Task: estimate the LDA result for InSe (indium(II) selenide) [F-43m].
Answer: density of states N(E) averaged over approximately EF ± 0.2 eV 0.593 states/eV per atom and average electron speed at the Fermi level 4.817 10⁵ m/s

Task: estimate the RPBE result for MgC2 (magnesium dicarbide) [C2/c].
Answer: V/N 12.8 A^3/atom

Task: estimate the GFN1-xTB (tight binding) result for wurtzite gallium mononitride (+3% shear, axes [1-100] and [0001]).
Answer: minimum optical phonon frequency ω_min at the Γ point (imaginary modes negative) 96.97 cm^-1

Task: estimate the PBEsol result for CaZn2P2 [P-3m1] (remark: doubtful).
Answer: mean electronic dielectric constant ε∞ 11.40 and n_avg (long-wavelength limit, mean over directions) 3.376

Experimentally, unstrained CuInS2 (I-42d) has a volume of 21.20 Å³/atom (diffraction).
Task: estimate the PBEsol result for roquesite (copper indium disulfide) ([110] axis strained uniaxially by +1.5%).
Answer: V/N 20.9 A^3/atom

Experiment gives unstrained MnTe (P63/mmc) a volume of 26.62 Å³/atom (diffraction).
Q: What does PBEsol give for MnTe (manganese monotelluride) [Cmcm] ([010] axis strained uniaxially by -2%)?
A: The V/N is 20.7 A^3/atom.

Task: estimate the PBE+U result for CaYMn2O6 (calcium yttrium manganese oxide) [Pmn2_1].
Answer: maximum site-projected spin moment 3.620 Bohr magnetons

Task: estimate the PBEsol result for the Ti-Ga-Al compound Ti2GaAl [Cmmm].
Answer: S-wave velocity of the polycrystalline material 3.739 km/s and Debye temperature from elastic wave velocities 496.3 K

Task: estimate the PET-OMat-S (machine-learned potential) result for the Ti-Ta compound TiTa6 [R-3] (remark: without LO-TO splitting).
Answer: top zone-centre optical mode 167 cm^-1

Task: estimate the PBE result for Ge2SiN4 [P2_1/m].
Answer: calculated band gap Eg 2.56 eV

Task: estimate the PBE result for Cu6Zn [R-3m] (+3% biaxial strain in the (0001) plane, other dimensions held).
Answer: density of states N(E) averaged over approximately EF ± 0.2 eV 0.293 states/eV per atom

Task: estimate the r2SCAN result for PtHg3Se3Te [P4/mmm].
Answer: density 10.40 g/cm³, avg. NN distance rNN 2.824 Å, lattice parameter a 5.729 Å, c 5.647 Å and avg. NN distance at the Hg site (6 neighbors) 2.851 Å

Task: estimate the PBE result for CuAu-ordered GaAlN2 [P-4m2] (-1.5% uniaxial strain along [001]).
Answer: static εr 9.6

Task: estimate the PBE+D3(BJ) result for ZrTe2 (zirconium(IV) telluride) [P-3m1] ((0001) in-plane biaxial strain of +1.5%).
Answer: lattice strain perpendicular to the (0001) planes -0.692 %

Q: What does PBEsol give for FePb2TaO6 (iron lead tantalum oxide) [Fm-3m] (keeping the ScPb2TaO6 lattice)?
A: The avg. NN distance rNN is 2.182 Å and the avg. NN distance at the Fe site (6 neighbors) is 2.050 Å.

Q: What does PBEsol give for CuPt-ordered InGaAs2 [R3m] ((0001) in-plane biaxial strain of +1.2%)?
A: The lattice parameter a is 4.205 Å, the c is 20.30 Å, the density is 5.360 g/cm³, the avg. NN distance rNN is 2.510 Å, the shortest Ga–X distance (X in the first shell) is 2.449 Å and the d_max from Ga to its first coordination shell is 2.537 Å.

Q: What does optB88-vdW give for YScInN3 (yttrium scandium indium nitride) [P3m1]?
A: The calculated band gap Eg is 1.19 eV.

Task: estimate the SCAN result for Al4SbAs3 [P-43m].
Answer: directionally averaged hole effective mass (harmonic mean) 0.230 mₑ, polycrystalline shear modulus in the Voigt-Reuss-Hill approximation 41.32 GPa, isotropic Young's modulus in the Voigt–Reuss–Hill (VRH) scheme 103.8 GPa, single-crystal elastic constant C11 108.8 GPa and single-crystal elastic constant C12 51.70 GPa

Task: estimate the PBEsol result for Cd2ZnF6 [P-3m1].
Answer: heat of formation -2.16 eV atom⁻¹

Task: estimate the PBE+D3(BJ) result for 3R-MoSSe [R3m].
Answer: directionally averaged hole effective mass (harmonic mean) 0.773 mₑ

Task: estimate the PBE result for PrN (praseodymium(III) nitride) [Fm-3m].
Answer: total magnetic moment per atom 0.95 μB/atom

Q: What does PBEsol give for HfMoN2 (hafnium molybdenum nitride) [P-3m1]?
A: The V/N is 10.7 A^3/atom.

Task: estimate the vdW-DF-cx result for MnAuSb [F-43m] (remark: not the ground state).
Answer: total magnetic moment per atom 1.54 μB/atom

Q: What does PET-OMat-S (machine-learned potential) give for a sheet of GeSnS2Se2?
A: The minimum optical phonon frequency ω_min at the Γ point (imaginary modes negative) is 70.00 cm^-1.